DFT results

TiBiFeRuO6 [R3] was studied in SevenNet-l3i5 (machine-learned potential), where its Debye temperature ΘD from the average sound velocity equals 300.0 K. Within MACE-MPA-0 (machine-learned potential), YScAl₄N₆ [Cm] is found to have a V/N of 10.2 Å³/atom. Within LAK, a neutral tellurium vacancy (VTe) (next to 3 Ge and 3 Te) in GeSb₂Te₄ [R3̄m] (relative to the pure elements, supercell of 28 atoms) (remark: doubtful: it includes the strain energy of another functional's geometry) is found to have a defect formation energy of 0.18 eV. Within PBE+D3(BJ), a free-standing 2D crystal of Janus PtSSe (2 layers thick) is found to have a cleavage energy Ecl of 0.71 J m-2. Within DFT (PBE), CdAl₅ (001) [P2/m] (7.2 Å thick film) is found to have a calculated electronic band gap of 0.00 eV. The neutral arsenic self-interstitial (Asᵢ) in chalcopyrite MgSnAs₂ (32-atom supercell) was studied in r2SCAN meta-GGA, where its calculated highest occupied to lowest unoccupied eigenvalue gap equals 0.000 eV. Ag₃Sn (100) [Pmmn] (7.2 Å thick film) was studied in PW91, where its work function φ equals 4.27 eV. Tantalum on the niobium site (TaNb) in AlB2-type NbB₂ [P6/mmm] (+1.2% (0001) epitaxial strain, dopant fraction 1/8) was studied in rev-vdW-DF2 (remark: doubtful: it includes the strain energy of another functional's geometry), where its substitutional energy equals 0.17 eV. A sheet of SnGeS2 [Pmc21] (2 layers) was studied in HSE06@PBE, where its calculated minimum direct band gap equals 2.058 eV. Al₃Ag [Pm3̄m] was studied in TPSS (remark: doubtful), where its average DOS within approximately ±0.4 eV of the Fermi level equals 0.396 states/eV per atom. Within HSE06@PBE, InGa₂P₃ (112̄0) [P3m1] (5.9 Å thick film) is found to have a calculated electronic band gap of 1.12 eV. Within optB88-vdW, the (110) surface of PdSe2 [Pa-3] (4.5 Å film) (remark: doubtful: the gap is so narrow that the bands may be crossed or inverted) is found to have a calculated electronic band gap of 0.07 eV. Experimentally, bulk PdSe2 (Pbca) has a band gap of 0.4 eV (powder, resistivity). Within r2SCAN meta-GGA, arsenic on the tellurium site (AsTe) (next to 6 Bi) in GeBi₂Te₄ [R3m] (dopant: As, 25%) is found to have a calculated largest eigenvalue gap in the neighborhood of the Fermi level of 0.451 eV and a calculated highest occupied to lowest unoccupied eigenvalue gap of 0.000 eV. As measured, undoped GeBi2Te4 (R-3m) has a band gap of 0.2 eV. Within PET-OMat-S (machine-learned potential), CoCuAl2 [P4/mmm] is found to have a compression modulus of 140 GPa. Within PBE+D3(BJ), a free-standing 2D crystal of HfZr₃Se₈ [P3̄m1] (3 layers thick) (remark: doubtful: the gap is so narrow that the bands may be inverted) is found to have a hole effective mass (harmonic mean over directions) of 0.177 m0. The (11-20) surface of ZnGeN2 [R3m] (8.1 Å film) was studied in r2SCAN meta-GGA, where its calculated minimum direct band gap equals 0.619 eV. Experiment gives ZnGeN2 (Pna21) a band gap of 3.4 eV (vapor-liquid-solid grown, photoluminescence).